DFT results

EAM (force field) gives the (1 1 0) face of AlZr4 (I4/m) (19.8 Å thick film) a surface energy of 1.63 J/m2. PBEsol gives Tl substituting for Ga in InGa4Bi (F-43m) (25% Tl) a density of states within about 0.4 eV of the Fermi level of 0.455 states/eV per atom. r2SCAN+SOC gives TiPd2In (Fm-3m) a density of states within about 0.4 eV of the Fermi level of 0.716 states/eV per atom. r2SCAN+rVV10 predicts that Co3Mo (Pmmn) has a density of states within about 0.2 eV of the Fermi level of 0.644 states/eV per atom, a spin polarisation near the Fermi level of -10.57 % and a largest spin moment on one atom of 1.328 μB. PET-OMat-S (machine-learned potential) predicts that the (0 1 0) face of AsCu3Te4 (Pmn21) (14.3 Å thick film) has a surface energy of 0.24 J/m2. HISS predicts that the (1 0 0) face of Cl3HgTl (Pnma) (9.1 Å thick film) has a calculated band gap of 4.27 eV. Experimentally, bulk Cl3HgTl (Pnma) has a band gap of 2.74 eV (single crystal, 292 K, optical absorption edge). PBEsol gives AuSnAs (P3m1) a bulk modulus of 83 GPa. HSE06 gives the (100) surface of BeZn3S4 (I-42m) (13.1 Å film) a calculated band gap of 2.35 eV. DD-RSH-CAM predicts that Cl2F2KMn (C2/m) (remark: not the ground state) has a calculated widest gap near the Fermi level of 5.480 eV, a calculated gap between filled and empty levels of 5.480 eV and a largest spin moment on one atom of 3.545 μB. WC gives the (0 1 0) face of ordered RbCl0.2I0.8 (Immm) (10.8 Å thick film) an electron affinity of 1.11 eV. r2SCAN gives BaO6SrTaY (I-4) (remark: doubtful: the cell and its end members may not have kept one structure) an energy of mixing from Ba2YTaO6 and Sr2YTaO6 in the I4/m structure of 6.274 meV/atom. HSE06 gives a neutral H interstitial in YbMgGe (Pnma) (24-atom cell) a density of states within about 0.4 eV of the Fermi level of 0.315 states/eV per atom. optB86b-vdW gives a neutral Ba self-interstitial in BaGe3Mg4 (P4/mmm) (32 atoms/cell) a density of states within about 0.4 eV of the Fermi level of 0.211 states/eV per atom. r2SCAN predicts that a neutral Si vacancy defect (site 1 of 5) in CSi3 (R3) (48 atoms/cell) (remark: doubtful: a label or description may not fit the structure that was computed) has a calculated widest gap near the Fermi level of 0.556 eV and a calculated gap between filled and empty levels of 0.000 eV. HSE06 gives the (1 1 0) face of BrSbSr2 (I41/amd) (9.2 Å thick film) a mean distance to the nearest neighbour of 3.098 Å, a distance between the film's outermost nuclei of 7.208 Å and a shortest distance between two atoms of 3.067 Å. r2SCAN gives a neutral Al vacancy defect in AgAlSc4Zn2 (R-3m) (32 atoms/cell) a mean outward shift of the defect site's first shell of neighbours of -0.107 Å and a largest shift of a host atom of 0.111 Å. HSEsol gives neutral interstitial N in Sb8Te3 (C2/m) (33 atoms/cell) a density of states within about 0.4 eV of the Fermi level of 0.172 states/eV per atom. r2SCAN+SOC predicts that Ag10AlAu2Sn3 (Pmm2) (dopants on mutually distant sites) (remark: doubtful) has a density of states within about 0.4 eV of the Fermi level of 0.265 states/eV per atom. r2SCAN+D4 gives a neutral N vacancy defect (site 5 of 6) in AsB5Ga2N6 (Cm) (vs. pure elements, 42 atoms/cell) (remark: doubtful: it includes the strain energy of another functional's geometry) a formation energy of 3.37 eV. HSE06 gives the (10-10) surface of Ca3PdAl3Ge2 (P-62m) (18.0 Å film) (remark: doubtful: it includes the strain energy of another functional's geometry) a surface energy of 1.09 J/m2. PBEsol predicts that the (10-10) face of IrRu (P-3m1) (9.4 Å thick film) has a surface energy of 3.21 J/m2. PBEsol gives Ba2MgAu6Si (R-3m) a formation energy of -0.52 eV/atom. r2SCAN+rVV10 gives the (1 0 0) face of AgCu2Ni (I4/mmm) (9.3 Å thick film) a work function of 4.68 eV. SCAN+rVV10 predicts that a neutral Ge vacancy in Fe6GeSi (P4/mmm) (32-atom cell, from the pure elements) (remark: doubtful: it includes the strain energy of another functional's geometry) has a formation energy of 2.08 eV. HSEsol gives Sc substituting for Y in β-Y2Si2O7 (C2/m) (10% Sc) a calculated widest gap near the Fermi level of 6.571 eV and a calculated gap between filled and empty levels of 6.571 eV. HSE06 predicts that a Bi-for-Sn substitution (site 6 of 6) in GeSi7Sn6 (Imm2) (on 1 of 12 sublattice sites) has a calculated gap between filled and empty levels of 0.000 eV. SG4 predicts that the (1 0 0) face of GeLaNNi2 (Cmcm) (7.3 Å thick film) (remark: doubtful: it includes the strain energy of another functional's geometry) has a surface energy of 1.68 J/m2. SevenNet-l3i5 (machine-learned potential) predicts that the (0 0 1) face of CsSe2V (C2/c) (5.3 Å thick film) has a surface energy of 0.38 J/m2. PBEsol predicts that Pt8Ti (I4/mmm) has a density of states within about 0.4 eV of the Fermi level of 0.823 states/eV per atom. PBEsol predicts that a neutral Al-on-Zn antisite defect in AlCa4Zn (P4/mmm) (vs. pure elements, 24 atoms/cell) (remark: doubtful) has a formation energy of 0.09 eV. r2SCAN predicts that the (010) surface of Li2ZrO3 (Cmmm) (9.5 Å film) has an electron affinity of 2.04 eV. r2SCAN gives a neutral Zr vacancy defect in As2Cu2GeSiZr2 (P-4m2) (32 atoms/cell) a mean outward shift of the defect site's first shell of neighbours of -0.035 Å and a largest shift of a host atom of 0.097 Å.